Computed values

[HSE06@PBE] monoclinic SiGeN2O (P2_1), +1% (100) biaxial strain: theoretical smallest direct gap = 5.270 eV
[MACE-MPA-0 (machine-learned potential)] orthorhombic SiO2 (silica) (Cmcm): volume = 18.1 Å³/atom; vs measured: SiO2 (P3221): volume 12.55 Å³/atom (diffraction)